Simulation summary

Ba2BiTaO6 (P4/mmm, No. 123) by SevenNet-l3i5 (machine-learned potential) → mean atomic volume 16.3 Å3/atom
fcc Rh by SevenNet-0 (machine-learned potential) → mean atomic volume 14.3 Å3/atom [lab value: volume = 13.75 Å³/atom (diffraction)]
Na2CuVF6 (P21/c) by PBE+U → mean atomic volume 15.3 Å3/atom
HfZrN2 (P4/mmm, No. 123), uniaxial strain ∥ [100]: -2% by SevenNet-0 (machine-learned potential) → mean atomic volume 11.9 Å3/atom
Al2Ru (Fm-3m) by MACE-MPA-0 (machine-learned potential) → mean atomic volume 16.9 Å3/atom
MoTaTe4 (P-6m2, No. 187), -2% (0001) biaxial strain by rev-vdW-DF2 → mean atomic volume 25.3 Å3/atom
In3Na5O4 (Pm, No. 6) by SevenNet-l3i5 (machine-learned potential) → mean atomic volume 20.6 Å3/atom
InGaN2 (P3m1) by r²SCAN → mean atomic volume 13.5 Å3/atom
Ti3NiSi4 (Pm, No. 6), uniaxial strain ∥ [001]: -1.5% by LDA → mean atomic volume 13.4 Å3/atom
Ba2CaOsO6 (Fm-3m, No. 225), at a pressure of 3 GPa by GGA-PBEsol → mean atomic volume 14.0 Å3/atom [lab value: Ba2CaOsO6 (Fm-3m) at ambient pressure: volume = 14.60 Å³/atom (diffraction)]
HfTiAg (I4mm), +0.5% biaxial strain in the (100) plane by GGA-PBEsol → mean atomic volume 18.3 Å3/atom
Si2CGe (P-6m2, No. 187), at a pressure of 1 GPa by LDA (remark: doubtful: it relaxed to a cell whose proportions differ from the given one's by over 8%) → mean atomic volume 18.4 Å3/atom